[PBEsol] Pt2CuLi (space group Fm-3m), on the lattice of Pt2CuZn: density of states within about 0.2 eV of the Fermi level = 0.798 states/eV per atom, mean Fermi velocity = 3.472 10⁵ m/s, Drude plasma energy (mean over directions) = 5.630 eV, resistivity times mean free path, ρλ (mean over directions) = 8.561 10⁻¹⁶ Ω m²
[r2SCAN+D4] trigonal Ca2CdI6 (space group P-31m, no. 162): hole mass (harmonic mean over directions) = 0.782 m_e
[PET-MAD-S 1.6+D3(BJ) (machine-learned potential)] W4S7Se (space group Cm): lowest optical phonon at the zone centre (negative if imaginary) = 22.00 cm⁻¹
[PBEsol] Mg2Pb2S3Se (space group R3m): formation energy = -0.80 eV/atom
[HISS] tetragonal TaAu (space group P4/mmm, no. 123): lowest optical phonon at the zone centre (negative if imaginary) = 111.6 cm⁻¹
[PET-MAD-S 1.6 (machine-learned potential)] tetragonal Zr3AgZn2 (space group P4/mmm, no. 123): bulk modulus = 106 GPa
[HSE06] monoclinic LaPbO2Cl (space group P2_1/m, no. 11): volume = 22.9 Å³/atom
[CAM-B3LYP] tetragonal NaMgP (space group P4/nmm, no. 129): calculated band gap = 5.22 eV
[HSE06] tetragonal ZrCo2Sn (space group I4/mmm, no. 139): density of states within about 0.4 eV of the Fermi level = 0.334 states/eV per atom, spin polarisation near the Fermi level = -42.37 %, largest spin moment on one atom = 1.527 μB
[MACE-MPA-0 (machine-learned potential)] orthorhombic NbAu (space group Cmme, no. 67): shear modulus (Hill average) = 24.63 GPa, Young's modulus (Hill average) = 70.19 GPa, Poisson's ratio (Hill average) = 0.425, longitudinal speed of sound in a polycrystal = 3.758 km/s, transverse speed of sound in a polycrystal = 1.356 km/s, elastic Debye temperature = 175.1 K
[r2SCANh] monoclinic HfS3 (space group P2_1/m, no. 11), +5.4% shear strain between [100] and [010]: calculated smallest direct gap = 1.809 eV [observed: HfS3 (monoclinic ZrSe3-type, P21/m): smallest direct gap = 2.3 eV (nanostructure, UV-vis-NIR absorption)]
[LAK] YCoAl2 (space group Cmcm) (remark: doubtful: it includes the strain energy of another functional's geometry): formation energy = -0.42 eV/atom
[PBEsol] CuSnO2 (space group P63/mmc): density of states within about 0.2 eV of the Fermi level = 0.459 states/eV per atom, spin polarisation near the Fermi level = -49.65 %, shear modulus (Hill average) = 41.09 GPa, Young's modulus (Hill average) = 112.3 GPa, elastic constant C11 = 172.1 GPa, elastic constant C12 = 114.7 GPa
[PBEsol+DMFT] tetragonal LaNiP (space group I4_1md, no. 109), on the lattice of LaNiAs: largest lasting moment of a d shell in the paramagnet = 0.065 μB, largest instantaneous moment of a d shell = 0.999 μB, mass enhancement of the quasiparticles = 1.195
[PBEsol] hexagonal La2AuSi3 (space group P-6m2, no. 187): density of states within about 0.2 eV of the Fermi level = 0.625 states/eV per atom, shear modulus (Hill average) = 41.73 GPa, Young's modulus (Hill average) = 109.0 GPa, elastic constant C11 = 147.8 GPa, elastic constant C12 = 91.52 GPa, elastic constant C13 = 61.85 GPa
[PBEsol0+SOC] tetragonal CsRbCd2P2 (space group P4mm, no. 99), +0.8% biaxial strain in the (001) plane: calculated smallest direct gap = 1.798 eV, energy relative to the unstrained cell = 0.803 meV/atom, mean in-plane stress, positive in tension = 0.560 GPa